Calculated properties

Measurements on AgCaAs (P-62m) find a volume of 21.32 Å³/atom (diffraction). r2SCAN predicts that hexagonal AgCaAs in P6_3/mmc has a cell volume per atom of 22 Å^3/atom.

r2SCAN gives cubic SnTiSrBaO6 in F-43m a hole effective mass mh* harmonically averaged over directions of 1.096 mₑ.

PBEsol+SOC gives trigonal YGaN2 in P3m1 a calculated minimum vertical band gap of 1.008 eV.

revTPSS predicts that trigonal LuYO3 in P3m1 has a calculated minimum vertical band gap of 4.324 eV.

Experimentally, unstrained PbSe (Fm-3m) has a volume of 28.67 Å³/atom (298 K, diffraction). rev-vdW-DF2 predicts that rock-salt PbSe in Fm-3m (uniaxial strain ε = +2% along [110]) has a cell volume per atom of 30 Å^3/atom.

PBEsol predicts that an isolated sheet of Zr3S2Se4 has an avg. NN distance rNN of 2.599 angstrom, a thickness between the outermost atoms of 3.199 angstrom, a lattice parameter along the a axis of 6.404 angstrom and an average nearest-neighbor distance at the 6-coordinate Zr site of 2.631 angstrom.

GW (G0W0@PBE) gives rhombohedral Be3CdSSe3 in R3m a calculated minimum vertical band gap of 3.596 eV.

Measurements on unstrained FeRbCl3 (P63/mmc) find an ordered moment of 2 μB (for Fe, 1.6 K, neutron powder diffraction). r2SCAN predicts that hexagonal FeRbCl3 in P6_3/mmc (+2% biaxial strain parallel to (0001)) has a largest single-site spin moment (m_max) of 3.548 μ_B, a strain energy per atom of 2.677 meV per atom and a ⟨σ∥⟩ (tension positive) of 0.757 GPa.

Measurements on ZnF2 (P42/mnm) find a band gap of 7.0 eV. GW (G0W0@PBE) predicts that rutile ZnF2 in P4_2/mnm has a calculated E_gap of 6.9 eV.

SevenNet-0 (machine-learned potential) gives rhombohedral SnZn2GeO6 in R3 an arithmetic mean of the Voigt and Reuss shear moduli of 74.88 GPa, a VRH Young's modulus of 197.7 GPa, an elastic tensor component C11 of 312.9 GPa, an elastic tensor component C12 of 153.5 GPa, an elastic tensor component C13 of 118.6 GPa and an elastic tensor component C33 of 257.6 GPa.

PBE predicts that beta-Li3PO4 (+0.75% biaxial strain parallel to (100)) has a distance from phosphorus to the furthest atom in its first coordination sphere of 1.563 angstrom and an out-of-plane strain normal to (100) of -0.536 %.

rev-vdW-DF2 predicts that orthorhombic SnPbH8 in Amm2 has an E_f of 0.2 eV atom⁻¹.

LDA predicts that monoclinic WAs2O7 in P2_1/c (+1.6% biaxial strain parallel to (010)) has a cell volume per atom of 14 Å^3/atom.

Experimentally, Ni (fcc, Fm-3m) has a saturation moment per atom of 0.61 μB (298 K). PW91 gives hexagonal Ni in P6_3/mmc a net magnetization of 0.6 μB/atom.

PET-OMAD-S (machine-learned potential) gives trigonal Ga3PBiSb in P3m1 a bulk modulus B0 of 51 GPa.

PBEsol predicts that monoclinic Sn3GeSi2N8 in Pm has a calculated E_gap of 1.1 eV.

r2SCAN gives trigonal Mo2WZr3N6 in P3m1 (at a pressure of 5 GPa) a (V − V0)/V0 of -1.665 %.

PET-OMat-S (machine-learned potential) gives tetragonal HfZr3O8 in P-4m2 (+1% biaxial strain parallel to (001)) a strain energy per atom of 3.813 meV per atom and a ⟨σ∥⟩ (tension positive) of 5.231 GPa.

When Ta (P-421m) is measured, the volume is 18.34 Å³/atom (diffraction). PBEsol gives fcc Ta a cell volume per atom of 18 Å^3/atom.

PBE predicts that tetragonal Ni9PtFeMn in P4mm (-2.4% biaxial strain parallel to (110)) has a DOS within ~0.4 eV of EF of 1.104 states/eV per atom, a spin polarization near the Fermi level of -32.51 % and a largest single-site spin moment (m_max) of 3.133 μ_B.

HSE06 gives an isolated sheet of HfSe2 an ionisation energy of 6.1 eV.

PBE+U predicts that tetragonal FeMn2Cs5O6 in I-42d has a largest single-site spin moment (m_max) of 4.400 μ_B.

PBEsol predicts that tetragonal NbAlPb2O6 in P4/mmm (+2.4% biaxial strain parallel to (110)) has a strain energy per atom of 13.66 meV per atom and a ⟨σ∥⟩ (tension positive) of 7.557 GPa.

PBE+D3(BJ) gives monoclinic PbAg3P7 in P2_1/m (remark: doubtful: it includes the strain energy of another functional's geometry) an E_f of 0.0 eV atom⁻¹.